Nb₂VHfN₄ (P2/m) by r2SCAN → electronic density of states near the Fermi level (within about 0.2 eV) 0.570 states/eV per atom
orthorhombic PtSi by PBE → V/N 15 A^3/atom [measured: volume = 14.95 Å³/atom (diffraction)]
norsethite MgBaC₂O₆ (R3̄c) by HSE06@PBE → calculated lowest direct band-gap energy E_dir 6.527 eV
Cu4NCl (P-43m) by PBEsol → softest optical mode frequency at q = 0 (negative if unstable) -28.55 1/cm
ordered W₀.₅Mo₀.₅SSe (P3m1) by PBE+D3(BJ) (remark: without LO-TO splitting) → highest phonon wavenumber at q = 0 (without LO–TO splitting) 438 1/cm
ordered Pt₅Ga₀.₅Al₀.₅P (Pmmm), +3% [100] uniaxial strain, lateral dimensions fixed by WC → electronic density of states near the Fermi level (within about 0.4 eV) 0.212 states/eV per atom
Mg3NiSi4O12 (C2) by PBE+U → net magnetic moment μ 0.1 Bohr magnetons per atom
wurtzite ZnS (P63mc) by RPBE → calculated band gap 2.1 eV [measured: band gap = 3.91 eV (2H, 2 K, gap at Gamma)]
NiCo₂Si₆ (P3̄m1), ε_biax = -1.2% in the (0001) plane by PBE → V/N 13 A^3/atom
ordered Sn₀.₅Ge₀.₅S₂ (P2/m) by PBE0@PBE → calculated band gap 2.2 eV
Pb₃GeSn₂ (P3m1), under an applied pressure of 4 GPa by r2SCAN → volumetric change -8.374 %
Sn₂SrPbO₆ (P6̄m2) by r2SCAN → theoretical density 6.860 g/cc, ⟨dNN⟩ 2.233 Å, unit-cell edge length a 5.681 Å, c lattice constant 5.441 Å, average Sn-site bond length (6 nearest neighbors) 2.081 Å